Relaxed structures from a DFT study of interstitial Ag in ZnSe (F-43m)

They can include metastable forms and reference structures, such as a clean host or a free molecule. Learned potentials proposed many of the starting structures, and made any amorphous part.

A periodic cell (AgSe27Zn27, charge +1), relaxed in r2SCAN with forces of up to 0.11 eV/Å left:
55
Lattice="-8.4998 0 8.4998 0 8.4998 8.4998 -8.4998 8.4998 0" pbc="T T T"
Zn -2.808 2.808 0.017
Zn -5.682 5.681 0.012
Zn -2.811 0.015 2.812
Zn -5.662 2.842 2.839
Zn -0.017 2.807 2.81
Zn -8.488 5.682 2.819
Zn -2.838 5.665 2.839
Zn -5.684 8.484 2.817
Se -4.248 4.246 4.252
Se -7.079 7.072 4.253
Se -9.921 9.915 4.252
Zn -8.498 8.502 5.627
Zn -5.686 0.016 5.69
Zn -8.482 2.808 5.692
Zn -2.837 2.842 5.663
Zn -5.661 5.666 5.662
Zn -0.013 5.684 5.688
Zn -2.812 8.484 5.687
Zn -11.232 5.769 5.762
Zn -5.762 11.242 5.759
Se -7.076 4.244 7.08
Se -9.865 7.128 7.138
Se -4.248 7.072 7.082
Se -12.747 9.917 7.08
Se -7.124 9.868 7.129
Se -9.921 12.744 7.083
Zn -5.69 2.809 8.486
Zn -8.501 5.621 8.5
Zn -2.816 5.684 8.492
Zn -11.374 8.504 8.505
Zn -5.623 8.503 8.498
Zn -8.501 11.372 8.503
Zn -8.497 16.992 8.502
Se -9.921 4.244 9.924
Se -12.749 7.072 9.921
Se -7.139 7.133 9.865
Se -15.586 9.902 9.915
Se -9.88 9.874 9.881
Se -4.249 9.916 9.925
Se -12.764 12.747 9.886
Se -7.078 12.743 9.922
Se -9.912 15.577 9.918
Zn -5.769 5.777 11.24
Zn -11.246 11.255 11.246
Zn -8.506 8.507 11.376
Se -15.62 12.745 12.738
Se -9.918 7.072 12.752
Se -12.749 9.876 12.755
Se -7.075 9.915 12.751
Se -9.879 12.743 12.766
Ag -12.762 12.766 12.758
Se -12.749 15.615 12.752
Se -9.909 9.901 15.591
Se -12.735 12.741 15.619
Se -15.582 15.577 15.586

A periodic cell (AgSe27Zn27, charge -1), relaxed in r2SCAN with forces of up to 0.11 eV/Å left:
55
Lattice="-8.4998 0 8.4998 0 8.4998 8.4998 -8.4998 8.4998 0" pbc="T T T"
Zn -2.845 2.846 0.043
Zn -5.708 5.712 0.054
Zn -2.834 0.053 2.839
Zn -0.041 2.845 2.849
Zn -8.476 5.713 2.826
Zn -2.848 5.694 2.848
Zn -5.696 8.496 2.836
Zn -5.679 2.858 2.85
Se -4.265 4.271 4.267
Se -7.098 7.102 4.273
Se -9.931 9.929 4.279
Zn -5.687 0.048 5.688
Zn -8.49 2.846 5.681
Zn -2.851 2.859 5.679
Zn -11.314 5.715 5.711
Zn -5.683 5.695 5.683
Zn -0.051 5.711 5.707
Zn -8.535 8.5 5.662
Zn -2.837 8.499 5.694
Zn -5.787 11.279 5.787
Se -7.096 4.267 7.1
Se -9.922 7.084 7.112
Se -4.27 7.102 7.102
Se -12.753 9.927 7.096
Se -7.139 9.866 7.147
Se -9.931 12.756 7.098
Zn -8.514 0.048 8.515
Zn -5.681 2.843 8.488
Zn -8.509 5.664 8.517
Zn -2.822 5.712 8.477
Zn -11.373 8.501 8.498
Zn -5.658 8.499 8.538
Zn -8.512 11.379 8.514
Se -12.729 12.757 9.811
Se -9.927 4.272 9.932
Se -12.759 7.1 9.933
Se -7.101 7.083 9.932
Se -15.593 9.942 9.936
Se -9.883 9.868 9.887
Se -4.273 9.928 9.935
Se -7.097 12.757 9.935
Se -9.921 15.612 9.924
Zn -11.246 11.28 11.243
Zn -5.699 5.708 11.322
Zn -8.496 8.5 11.374
Se -9.811 12.761 12.733
Se -9.93 7.1 12.762
Se -12.768 9.818 12.767
Se -7.093 9.928 12.757
Ag -12.759 12.646 12.775
Se -15.713 12.757 12.797
Se -12.755 15.69 12.765
Se -9.934 9.943 15.595
Se -15.604 15.615 15.607
Se -12.793 12.761 15.722

A periodic cell (AgSe27Zn27, charge -1, net moment 2 μB), relaxed in r2SCAN:
55
Lattice="-8.4998 0 8.4998 0 8.4998 8.4998 -8.4998 8.4998 0" pbc="T T T"
Zn -2.828 2.825 0.022
Zn -5.688 5.686 0.032
Zn -2.811 0.045 2.816
Zn -5.669 2.84 2.831
Zn -0.03 2.826 2.829
Zn -8.468 5.686 2.811
Zn -2.836 5.668 2.833
Zn -5.687 8.485 2.814
Se -4.251 4.245 4.25
Se -7.08 7.082 4.253
Se -9.916 9.915 4.258
Zn -8.508 8.494 5.647
Zn -5.683 0.044 5.688
Zn -8.478 2.827 5.672
Zn -2.836 2.84 5.666
Zn -11.288 5.741 5.709
Zn -5.668 5.668 5.666
Zn -0.038 5.683 5.693
Zn -2.815 8.48 5.686
Zn -5.757 11.253 5.757
Se -7.085 4.247 7.083
Se -9.892 7.091 7.113
Se -4.254 7.083 7.082
Se -12.743 9.914 7.085
Se -7.122 9.858 7.131
Se -9.916 12.737 7.083
Zn -8.498 0.007 8.5
Zn -5.671 2.829 8.471
Zn -8.496 5.639 8.506
Zn -2.808 5.685 8.459
Zn -11.354 8.497 8.497
Zn -5.647 8.486 8.517
Zn -8.503 11.351 8.505
Se -12.718 12.74 9.798
Se -9.918 4.246 9.917
Se -12.748 7.082 9.921
Se -7.091 7.073 9.913
Se -15.586 9.925 9.913
Se -9.88 9.866 9.89
Se -4.255 9.912 9.916
Se -7.084 12.741 9.917
Se -9.914 15.587 9.912
Zn -5.689 5.713 11.308
Zn -11.257 11.27 11.252
Zn -8.488 8.49 11.355
Se -9.918 7.081 12.748
Se -7.084 9.913 12.746
Se -9.818 12.747 12.733
Se -12.75 9.82 12.754
Se -15.701 12.733 12.784
Ag -12.756 12.71 12.766
Se -12.739 15.733 12.759
Se -9.912 9.918 15.586
Se -15.586 15.586 15.585
Se -12.767 12.745 15.682

A periodic cell (AgSe27Zn27, net moment 1 μB), relaxed in r2SCAN:
55
Lattice="-8.4998 0 8.4998 0 8.4998 8.4998 -8.4998 8.4998 0" pbc="T T T"
Zn -2.816 2.814 0.023
Zn -5.684 5.685 0.031
Zn -8.498 8.498 0.003
Zn -2.813 0.024 2.818
Zn -5.663 2.837 2.838
Zn -0.022 2.813 2.819
Zn -8.471 5.685 2.818
Zn -2.834 5.669 2.835
Zn -5.679 8.479 2.823
Se -4.25 4.248 4.251
Se -7.08 7.077 4.257
Se -9.918 9.913 4.258
Zn -8.5 8.501 5.636
Zn -5.684 0.024 5.685
Zn -8.479 2.816 5.684
Zn -2.838 2.839 5.664
Zn -11.255 5.745 5.745
Zn -5.666 5.669 5.667
Zn -0.028 5.687 5.686
Zn -2.821 8.481 5.681
Zn -5.755 11.259 5.755
Se -7.082 4.247 7.087
Se -9.882 7.111 7.121
Se -4.254 7.077 7.085
Se -12.745 9.911 7.082
Se -7.12 9.875 7.122
Se -9.918 12.738 7.08
Zn -5.682 2.815 8.479
Zn -8.501 5.637 8.501
Zn -2.814 5.685 8.472
Zn -11.366 8.503 8.503
Zn -5.634 8.503 8.5
Zn -8.502 11.369 8.503
Se -12.747 12.748 9.833
Se -9.915 4.246 9.919
Se -12.744 7.077 9.921
Se -7.117 7.112 9.883
Se -15.583 9.906 9.916
Se -9.884 9.878 9.888
Se -4.252 9.91 9.922
Se -7.079 12.738 9.923
Se -9.913 15.576 9.916
Zn -11.252 11.269 11.25
Zn -5.745 5.746 11.258
Zn -8.501 8.503 11.366
Se -9.918 7.079 12.748
Se -7.08 9.911 12.749
Se -9.832 12.746 12.749
Se -12.75 9.838 12.752
Se -15.668 12.743 12.757
Ag -12.757 12.748 12.757
Se -12.747 15.652 12.752
Se -9.912 9.905 15.588
Se -15.583 15.577 15.588
Se -12.753 12.744 15.671

A periodic cell (AgSe27Zn27, charge +1), relaxed in r2SCAN with forces of up to 0.10 eV/Å left:
55
Lattice="-8.4998 0 8.4998 0 8.4998 8.4998 -8.4998 8.4998 0" pbc="T T T"
Zn -0.096 0.092 0.097
Zn -2.74 2.736 0.1
Zn -5.67 5.677 0.068
Zn -2.749 0.086 2.75
Zn -0.1 2.735 2.742
Zn -5.673 2.851 2.847
Zn -8.489 5.664 2.85
Zn -2.849 5.675 2.851
Zn -5.664 8.488 2.853
Se -4.251 4.247 4.254
Se -7.08 7.073 4.257
Se -9.919 9.906 4.28
Zn -5.665 0.073 5.667
Zn -8.49 2.85 5.664
Zn -2.845 2.851 5.675
Zn -11.274 5.669 5.668
Zn -5.667 5.665 5.669
Zn -0.064 5.679 5.672
Zn -8.484 8.486 5.673
Zn -2.852 8.489 5.664
Zn -5.669 11.278 5.665
Se -7.082 4.246 7.085
Se -9.911 7.089 7.094
Se -4.253 7.075 7.083
Se -12.738 9.92 7.097
Se -7.09 9.911 7.092
Se -9.917 12.742 7.094
Zn -5.664 2.849 8.49
Zn -8.487 5.674 8.486
Zn -2.848 5.665 8.49
Zn -11.326 8.509 8.506
Zn -5.672 8.488 8.484
Zn -8.504 11.332 8.505
Se -9.917 4.269 9.92
Se -12.739 7.093 9.926
Se -7.094 7.091 9.911
Se -15.558 9.909 9.921
Se -9.915 9.916 9.918
Se -4.277 9.907 9.921
Se -12.742 12.738 9.917
Se -7.092 12.74 9.922
Se -9.919 15.552 9.922
Zn -5.67 5.669 11.27
Zn -8.505 8.51 11.327
Zn -11.33 11.331 11.329
Se -9.923 7.093 12.742
Se -12.743 9.912 12.744
Se -7.094 9.921 12.741
Se -15.672 12.67 12.661
Se -9.915 12.738 12.744
Se -12.687 15.653 12.685
Ag -14.175 14.133 14.181
Se -9.918 9.909 15.561
Se -12.661 12.665 15.677
Se -15.653 15.667 15.658

A periodic cell (AgSe27Zn27, net moment 1 μB), relaxed in r2SCAN:
55
Lattice="-8.4998 0 8.4998 0 8.4998 8.4998 -8.4998 8.4998 0" pbc="T T T"
Zn -5.675 5.68 0.043
Zn -8.48 8.492 0.031
Zn -8.474 5.669 2.839
Zn -5.609 2.846 2.858
Zn -2.863 5.687 2.918
Zn -11.29 8.505 2.881
Zn -5.647 8.509 2.866
Zn -8.446 11.325 2.89
Se -4.243 4.258 4.318
Se -7.069 7.082 4.269
Se -9.888 9.933 4.289
Zn -8.409 2.802 5.665
Zn -5.664 5.694 5.699
Zn -14.101 8.487 5.71
Zn -2.805 8.479 5.684
Zn -8.436 8.55 5.668
Zn -5.667 11.308 5.695
Zn -11.306 11.35 5.711
Zn -8.477 14.172 5.706
Se -9.991 7.238 7.012
Se -7.032 4.249 7.103
Se -4.216 7.076 7.109
Se -7.047 9.901 7.14
Se -12.75 9.953 7.125
Se -9.882 12.746 7.129
Zn -9.473 4.62 7.457
Zn -11.311 2.834 8.492
Zn -11.367 8.564 8.549
Zn -5.56 8.555 8.528
Zn -14.171 11.35 8.549
Zn -8.473 11.33 8.54
Zn -11.316 14.166 8.537
Ag -8.84 6.412 9.179
Se -15.568 9.907 9.949
Se -9.896 15.579 9.947
Se -12.737 7.084 9.952
Se -9.869 9.889 9.961
Se -4.162 9.947 9.956
Se -12.713 12.728 9.957
Se -7.05 12.736 9.953
Se -9.967 4.187 10.071
Se -6.752 7.266 10.181
Zn -11.301 11.308 11.347
Zn -8.412 8.534 11.408
Zn -14.05 14.126 11.452
Se -9.863 12.713 12.733
Se -9.872 7.081 12.772
Se -12.722 9.906 12.782
Se -6.991 9.924 12.805
Se -15.549 12.747 12.795
Se -12.649 15.563 12.834
Zn -11.303 14.084 14.211
Se -9.876 9.877 15.591
Se -12.802 12.729 15.628
Se -15.555 15.587 15.611

A periodic cell (AgSe27Zn27, charge +1), relaxed in r2SCAN with forces of up to 0.16 eV/Å left:
55
Lattice="-8.4998 0 8.4998 0 8.4998 8.4998 -8.4998 8.4998 0" pbc="T T T"
Zn -0.029 2.828 2.81
Zn -2.862 5.677 2.826
Zn -5.705 8.504 2.818
Se -4.273 4.26 4.24
Se -7.1 7.081 4.246
Se -9.951 9.933 4.237
Zn -2.868 2.853 5.649
Zn -8.529 8.514 5.599
Zn -5.686 5.674 5.656
Zn -0.031 5.692 5.667
Zn -2.846 8.501 5.68
Se -10.02 7.017 6.994
Se -7.049 9.996 7.023
Se -7.095 4.248 7.071
Se -4.27 7.077 7.076
Se -12.789 9.932 7.059
Se -9.953 12.764 7.06
Zn -5.71 2.821 8.492
Zn -8.511 5.61 8.498
Zn -2.847 5.684 8.493
Ag -8.518 8.425 8.539
Zn -11.426 8.516 8.485
Zn -5.626 8.503 8.507
Zn -0.028 8.501 8.498
Zn -2.839 11.328 8.502
Zn -8.525 11.415 8.489
Zn -5.704 14.193 8.494
Se -9.944 4.253 9.92
Se -12.779 7.084 9.915
Se -15.612 9.91 9.91
Se -4.265 9.931 9.924
Se -12.77 12.738 9.891
Se -7.099 12.766 9.922
Se -9.943 15.583 9.912
Se -6.997 6.994 10.021
Se -10.012 10.009 9.959
Zn -2.845 8.511 11.315
Zn -5.687 11.355 11.329
Zn -8.523 14.19 11.32
Zn -8.531 8.517 11.393
Zn -11.442 11.42 11.423
Zn -14.078 14.057 11.441
Se -9.952 7.081 12.745
Se -7.1 9.933 12.748
Se -12.772 9.888 12.751
Se -15.631 12.74 12.753
Se -9.914 12.746 12.751
Se -12.766 15.605 12.754
Zn -14.106 11.415 14.083
Zn -11.444 14.074 14.078
Zn -5.713 8.512 14.172
Zn -8.52 11.324 14.181
Se -9.939 9.912 15.585
Se -12.773 12.745 15.606
Se -15.613 15.586 15.578

A periodic cell (AgSe64Zn64, charge +1), relaxed in r2SCAN:
129
Lattice="-11.333 0 11.333 0 11.333 11.333 -11.333 11.333 0" pbc="T T T"
Zn -0.007 0.005 0.008
Zn -2.825 2.823 0.009
Zn -5.64 5.639 0.026
Zn -8.521 8.521 0.024
Zn -2.825 0.005 2.826
Zn -5.658 2.834 2.835
Zn -0.007 2.823 2.826
Zn -8.497 5.669 2.841
Zn -2.834 5.657 2.835
Zn -11.331 8.506 2.836
Zn -5.669 8.497 2.841
Zn -8.507 11.33 2.835
Se -4.251 4.249 4.252
Se -7.083 7.08 4.252
Se -9.914 9.911 4.253
Se -12.75 12.745 4.252
Zn -5.64 0.027 5.64
Zn -0.027 5.64 5.64
Zn -14.142 8.522 5.645
Zn -8.522 14.141 5.645
Zn -8.497 2.841 5.67
Zn -2.834 2.834 5.658
Zn -11.326 5.669 5.67
Zn -5.668 5.668 5.668
Zn -8.499 8.498 5.668
Zn -2.841 8.497 5.669
Zn -11.331 11.331 5.66
Zn -5.669 11.326 5.67
Se -7.083 4.249 7.084
Se -9.914 7.08 7.084
Se -4.251 7.081 7.084
Se -12.743 9.913 7.084
Se -7.083 9.912 7.084
Se -9.916 12.74 7.083
Se -15.582 12.754 7.083
Se -12.756 15.58 7.082
Zn -8.525 0.027 8.526
Zn -11.332 2.834 8.509
Zn -5.669 2.841 8.498
Zn -14.14 5.64 8.527
Zn -8.498 5.668 8.499
Zn -2.841 5.669 8.498
Zn -11.325 8.497 8.498
Zn -5.668 8.498 8.499
Zn -0.025 8.523 8.524
Zn -8.497 11.326 8.498
Zn -2.835 11.331 8.508
Zn -14.142 11.358 8.478
Zn -11.356 14.143 8.477
Zn -5.644 14.142 8.523
Zn -16.891 8.609 8.606
Zn -8.607 16.893 8.606
Se -9.914 4.249 9.915
Se -12.743 7.079 9.918
Se -7.083 7.081 9.916
Se -9.913 9.91 9.914
Se -4.252 9.912 9.916
Se -12.75 12.749 9.923
Se -7.081 12.741 9.917
Se -18.417 12.754 9.918
Se -15.587 15.584 9.914
Se -12.756 18.415 9.917
Se -15.525 9.972 9.976
Se -9.973 15.524 9.973
Zn -8.508 2.834 11.333
Zn -11.332 5.657 11.333
Zn -5.67 5.67 11.327
Zn -8.498 8.497 11.326
Zn -2.835 8.507 11.332
Zn -11.327 11.328 11.326
Zn -5.659 11.331 11.332
Zn -14.173 14.175 11.328
Zn -14.142 8.478 11.358
Zn -17.022 11.358 11.359
Zn -8.477 14.143 11.356
Zn -11.357 17.023 11.357
Se -9.917 7.079 12.744
Se -7.083 9.914 12.744
Se -18.419 15.581 12.745
Se -15.584 18.416 12.745
Se -12.749 4.246 12.751
Se -15.582 7.078 12.757
Se -18.417 9.912 12.757
Se -12.75 9.922 12.751
Se -21.248 12.745 12.75
Se -15.578 12.749 12.751
Se -9.923 12.749 12.75
Se -4.25 12.745 12.751
Se -12.75 15.578 12.751
Se -7.08 15.58 12.757
Se -9.915 18.415 12.757
Se -12.749 21.244 12.751
Zn -8.526 5.641 14.142
Zn -11.358 8.478 14.142
Zn -5.645 8.524 14.143
Zn -8.478 11.359 14.142
Zn -17.023 14.145 14.146
Zn -14.145 17.023 14.145
Zn -14.174 11.329 14.174
Zn -11.328 14.175 14.173
Se -9.976 9.973 15.525
Se -15.529 15.526 15.53
Se -18.42 18.414 15.545
Se -12.756 7.079 15.583
Se -15.587 9.91 15.587
Se -18.418 12.74 15.585
Se -12.751 12.75 15.578
Se -7.082 12.754 15.583
Se -21.253 15.574 15.579
Se -9.912 15.584 15.587
Se -12.744 18.415 15.585
Se -15.579 21.249 15.58
Zn -8.608 8.612 16.893
Zn -16.895 16.899 16.894
Zn -11.359 11.359 17.023
Zn -14.145 14.145 17.023
Se -12.756 9.913 18.418
Se -15.583 12.74 18.419
Se -9.916 12.754 18.419
Se -18.416 15.543 18.417
Se -12.743 15.58 18.42
Se -21.291 18.413 18.413
Ag -18.423 18.426 18.42
Se -15.543 18.412 18.421
Se -18.416 21.29 18.416
Se -12.748 12.745 21.25
Se -15.577 15.573 21.255
Se -18.411 18.411 21.29
Se -21.252 21.249 21.254

A periodic cell (AgSe27Zn27, charge +1), relaxed in r2SCAN:
55
Lattice="-8.4998 0 8.4998 0 8.4998 8.4998 -8.4998 8.4998 0" pbc="T T T"
Zn -2.829 2.834 0.017
Zn -2.831 0.007 2.835
Zn -5.652 2.832 2.848
Zn -2.81 5.654 2.86
Zn -8.49 11.338 2.852
Se -7.026 7.136 4.211
Se -9.918 9.916 4.248
Se -4.235 4.236 4.263
Ag -8.514 5.511 5.668
Zn -5.576 5.687 5.685
Zn -8.492 8.574 5.678
Zn -11.313 11.34 5.677
Zn -5.665 11.336 5.674
Zn -8.49 14.154 5.679
Se -9.954 7.14 7.15
Se -4.219 7.093 7.113
Se -12.73 9.885 7.075
Se -7.057 9.913 7.107
Se -9.904 12.733 7.097
Se -6.953 4.168 7.214
Zn -5.648 8.509 8.522
Zn -8.488 11.334 8.501
Zn -11.308 14.16 8.5
Zn -5.672 14.151 8.497
Zn -8.492 16.975 8.497
Zn -8.471 5.673 8.595
Zn -11.405 8.544 8.584
Zn -14.059 11.201 8.608
Se -9.908 4.233 9.933
Se -12.742 7.033 9.929
Se -15.593 9.883 9.935
Se -9.892 9.881 9.915
Se -4.24 9.919 9.934
Se -12.74 12.745 9.922
Se -7.068 12.724 9.925
Se -9.919 15.58 9.923
Se -7.055 7.095 9.952
Zn -11.446 11.186 11.228
Zn -14.089 8.541 11.266
Zn -8.512 14.144 11.269
Zn -8.494 8.49 11.368
Zn -14.165 14.158 11.355
Se -10.033 12.637 12.637
Se -12.749 15.584 12.746
Se -9.901 7.064 12.769
Se -12.753 9.873 12.781
Se -7.062 9.903 12.76
Se -15.572 12.737 12.761
Zn -11.296 8.489 14.182
Zn -8.483 11.262 14.187
Zn -11.399 14.159 14.161
Zn -14.17 16.978 14.175
Se -9.907 9.906 15.61
Se -12.744 12.728 15.597
Se -15.574 15.562 15.591

A periodic cell (AgSe27Zn27, charge +1), relaxed in r2SCAN with forces of up to 0.20 eV/Å left:
55
Lattice="-8.4998 0 8.4998 0 8.4998 8.4998 -8.4998 8.4998 0" pbc="T T T"
Zn -5.668 5.67 0.033
Zn -8.482 8.497 0.044
Zn -5.668 2.842 2.847
Zn -8.48 5.669 2.849
Zn -11.282 8.508 2.849
Zn -2.908 5.674 2.865
Zn -5.662 8.497 2.854
Zn -8.443 11.294 2.887
Se -4.249 4.223 4.277
Se -7.064 7.072 4.265
Se -9.883 9.924 4.277
Zn -8.473 2.843 5.665
Zn -11.297 5.675 5.654
Zn -5.656 5.672 5.673
Zn -14.156 8.492 5.677
Zn -8.471 8.501 5.667
Zn -11.329 11.32 5.677
Zn -2.875 8.6 5.778
Zn -5.499 11.239 5.808
Zn -8.488 14.166 5.767
Se -7.057 4.232 7.089
Se -9.91 7.096 7.074
Se -4.222 7.06 7.098
Se -12.744 9.898 7.09
Se -7.069 9.916 7.095
Se -9.908 12.723 7.09
Zn -8.481 5.682 8.423
Zn -5.539 8.606 8.434
Zn -11.336 8.495 8.501
Zn -14.156 11.32 8.503
Zn -8.482 11.342 8.516
Zn -2.844 11.295 8.48
Zn -11.299 14.166 8.517
Se -7.009 7.17 9.824
Se -9.941 4.214 9.896
Se -12.749 7.084 9.929
Se -15.555 9.914 9.941
Se -9.924 9.915 9.903
Se -12.726 12.733 9.906
Se -7.073 12.737 9.934
Se -9.894 15.57 9.936
Se -4.209 9.926 9.96
Zn -8.502 8.58 11.33
Zn -11.302 11.35 11.34
Zn -14.052 14.195 11.309
Ag -8.39 5.667 11.43
Se -12.713 9.905 12.747
Se -9.995 7.147 12.833
Se -7.066 9.897 12.765
Se -9.891 12.739 12.758
Se -12.714 15.6 12.757
Se -15.408 12.652 12.888
Se -9.866 9.925 15.62
Se -12.693 12.781 15.629
Se -15.565 15.588 15.615

A periodic cell (AgSe27Zn27, charge +1), relaxed in r2SCAN with forces of up to 0.15 eV/Å left:
55
Lattice="-8.4998 0 8.4998 0 8.4998 8.4998 -8.4998 8.4998 0" pbc="T T T"
Zn -0.091 2.844 2.856
Zn -5.77 8.526 2.853
Se -4.489 4.115 4.176
Se -7.142 7.045 4.229
Se -9.988 9.875 4.254
Ag -2.284 5.035 4.951
Zn -5.774 5.614 5.645
Zn -8.556 8.454 5.643
Zn -5.709 11.326 5.642
Zn -11.48 11.137 5.707
Se -4.243 6.994 6.997
Se -7.086 9.84 7.028
Se -7.157 4.202 7.077
Se -9.978 7.049 7.063
Se -12.87 9.844 7.133
Se -9.897 12.644 7.195
Zn -5.658 8.417 8.408
Zn -5.757 2.832 8.524
Zn -8.556 5.642 8.458
Zn -11.377 8.469 8.469
Zn -0.086 8.517 8.523
Zn -8.43 11.189 8.52
Zn -2.892 11.326 8.466
Zn -11.371 14.13 8.514
Zn -5.723 14.119 8.466
Se -7.08 7.018 9.843
Se -4.274 9.833 9.842
Se -9.981 4.242 9.893
Se -12.891 7.126 9.863
Se -15.681 9.926 9.939
Se -9.971 9.883 9.878
Se -12.797 12.71 9.905
Se -7.133 12.714 9.887
Se -9.962 15.547 9.911
Zn -11.373 5.82 11.088
Zn -8.404 8.55 11.153
Zn -5.772 11.183 11.173
Zn -5.695 5.641 11.313
Zn -2.884 8.46 11.316
Zn -11.372 11.319 11.314
Zn -8.554 14.135 11.32
Se -9.868 7.254 12.67
Se -12.807 9.912 12.722
Se -7.127 9.874 12.72
Se -15.632 12.745 12.741
Se -9.963 12.714 12.73
Se -12.797 15.549 12.734
Zn -11.387 8.547 14.144
Zn -5.712 8.469 14.122
Zn -8.552 11.308 14.133
Zn -11.38 14.14 14.138
Zn -16.881 14.218 14.216
Se -9.964 9.91 15.572
Se -12.802 12.73 15.559
Se -15.604 15.625 15.63

A periodic cell (AgSe27Zn27, charge +1), relaxed in HSE06:
55
Lattice="-8.4998 0 8.4998 0 8.4998 8.4998 -8.4998 8.4998 0" pbc="T T T"
Zn -2.811 2.81 0.014
Zn -5.68 5.68 0.012
Zn -2.811 0.014 2.814
Zn -5.663 2.841 2.839
Zn -0.014 2.81 2.813
Zn -8.488 5.68 2.821
Zn -2.838 5.665 2.839
Zn -5.681 8.488 2.82
Se -7.077 7.071 4.249
Se -4.249 4.245 4.252
Se -9.921 9.916 4.252
Zn -8.496 8.502 5.625
Zn -5.686 0.013 5.688
Zn -8.485 2.812 5.689
Zn -2.838 2.842 5.664
Zn -5.661 5.665 5.663
Zn -0.012 5.683 5.684
Zn -2.816 8.488 5.686
Zn -11.22 5.783 5.776
Zn -5.775 11.23 5.773
Se -7.076 4.24 7.081
Se -9.857 7.138 7.147
Se -4.246 7.071 7.081
Se -12.752 9.916 7.08
Se -7.134 9.862 7.137
Se -9.919 12.747 7.081
Zn -5.686 2.813 8.489
Zn -8.501 5.619 8.501
Zn -2.818 5.681 8.491
Zn -11.378 8.504 8.506
Zn -5.622 8.504 8.497
Zn -8.501 11.375 8.503
Zn -8.498 16.991 8.502
Se -9.921 4.239 9.924
Se -12.752 7.071 9.924
Se -7.145 7.141 9.856
Se -15.584 9.903 9.915
Se -9.869 9.864 9.872
Se -4.246 9.915 9.925
Se -12.762 12.749 9.897
Se -7.077 12.747 9.923
Se -9.914 15.572 9.919
Zn -5.782 5.789 11.226
Zn -11.232 11.24 11.23
Zn -8.505 8.505 11.379
Se -15.61 12.745 12.742
Se -9.921 7.072 12.755
Se -12.748 9.888 12.754
Se -7.076 9.916 12.755
Se -9.892 12.743 12.764
Ag -12.76 12.765 12.756
Se -12.749 15.605 12.75
Se -9.909 9.902 15.589
Se -12.737 12.742 15.609
Se -15.581 15.573 15.586

A periodic cell (AgSe27Zn27, net moment 1 μB), relaxed in HSE06 with forces of up to 0.11 eV/Å left:
55
Lattice="-8.4998 0 8.4998 0 8.4998 8.4998 -8.4998 8.4998 0" pbc="T T T"
Zn -2.822 2.821 0.015
Zn -5.678 5.679 0.021
Zn -2.82 0.014 2.822
Zn -5.663 2.837 2.838
Zn -0.013 2.821 2.825
Zn -8.48 5.678 2.825
Zn -2.835 5.668 2.836
Zn -5.671 8.488 2.83
Se -7.079 7.077 4.25
Se -9.921 9.914 4.246
Se -4.249 4.246 4.253
Zn -8.503 8.501 5.63
Zn -5.679 0.016 5.682
Zn -8.488 2.822 5.677
Zn -2.837 2.837 5.664
Zn -5.666 5.669 5.666
Zn -0.019 5.679 5.681
Zn -11.253 5.751 5.748
Zn -2.827 8.49 5.672
Zn -5.765 11.253 5.764
Se -7.08 4.241 7.082
Se -9.872 7.119 7.131
Se -4.246 7.077 7.081
Se -12.754 9.916 7.081
Se -7.131 9.86 7.137
Se -9.924 12.749 7.08
Zn -8.499 0.006 8.501
Zn -5.678 2.821 8.488
Zn -8.499 5.63 8.502
Zn -2.821 5.681 8.483
Zn -11.373 8.502 8.5
Zn -5.627 8.499 8.505
Zn -8.502 11.377 8.502
Se -12.744 12.743 9.849
Se -9.918 4.241 9.922
Se -12.752 7.076 9.922
Se -7.128 7.12 9.877
Se -15.58 9.908 9.921
Se -9.87 9.865 9.871
Se -4.244 9.914 9.924
Se -7.076 12.748 9.925
Se -9.908 15.579 9.915
Zn -11.242 11.259 11.241
Zn -5.745 5.75 11.254
Zn -8.5 8.503 11.374
Se -9.85 12.744 12.749
Se -9.919 7.075 12.755
Se -12.751 9.859 12.754
Se -7.077 9.914 12.757
Se -15.649 12.744 12.756
Ag -12.755 12.741 12.757
Se -12.748 15.64 12.753
Se -9.917 9.909 15.584
Se -15.586 15.578 15.59
Se -12.753 12.742 15.653

A periodic cell (AgSe27Zn27, charge -1), relaxed in HSE06:
55
Lattice="-8.4998 0 8.4998 0 8.4998 8.4998 -8.4998 8.4998 0" pbc="T T T"
Zn -2.853 2.855 0.03
Zn -5.703 5.708 0.05
Zn -2.841 0.048 2.846
Zn -8.481 5.707 2.828
Zn -2.845 5.693 2.846
Zn -5.689 8.504 2.843
Zn -5.678 2.852 2.85
Zn -0.029 2.853 2.857
Se -4.263 4.267 4.265
Se -7.098 7.1 4.267
Se -9.931 9.934 4.266
Zn -5.684 0.047 5.685
Zn -8.498 2.853 5.676
Zn -2.851 2.853 5.68
Zn -11.322 5.715 5.707
Zn -5.683 5.692 5.684
Zn -0.046 5.706 5.701
Zn -8.537 8.502 5.655
Zn -2.844 8.507 5.688
Zn -5.791 11.273 5.791
Se -7.098 4.262 7.101
Se -9.915 7.089 7.113
Se -4.263 7.101 7.101
Se -12.763 9.93 7.099
Se -9.933 12.762 7.094
Se -7.154 9.857 7.161
Zn -8.512 0.046 8.513
Zn -5.677 2.85 8.496
Zn -8.511 5.66 8.52
Zn -2.824 5.706 8.482
Zn -11.374 8.5 8.495
Zn -5.652 8.5 8.54
Zn -8.516 11.385 8.517
Se -12.722 12.754 9.812
Se -9.929 4.259 9.933
Se -12.764 7.103 9.934
Se -7.101 7.084 9.927
Se -15.593 9.942 9.937
Se -9.875 9.857 9.88
Se -4.26 9.932 9.933
Se -7.092 12.762 9.936
Se -9.921 15.616 9.925
Zn -11.242 11.279 11.238
Zn -5.692 5.705 11.33
Zn -8.492 8.498 11.377
Se -9.816 12.76 12.727
Se -9.932 7.102 12.768
Se -12.765 9.83 12.763
Se -7.096 9.93 12.766
Ag -12.759 12.643 12.775
Se -15.707 12.755 12.809
Se -12.758 15.698 12.771
Se -9.935 9.943 15.595
Se -15.602 15.613 15.604
Se -12.806 12.761 15.715
